DFT results

SnO (tin monoxide) in #64 by rev-vdW-DF2 -> average volume per atom 18.0 Å^3/atom; vs observed: SnO (P4/nmm): volume = 18.13 Å³/atom (296 K, diffraction)
Y2AsSb in P3m1, at 1.5 GPa by SOGGA -> average volume per atom 25.8 Å^3/atom
MgZn2HgSe4 in #82 by HSE06 hybrid DFT -> average volume per atom 25.4 Å^3/atom
Ti5Cd2 in C2/m by DFT (PBEsol) -> average volume per atom 17.3 Å^3/atom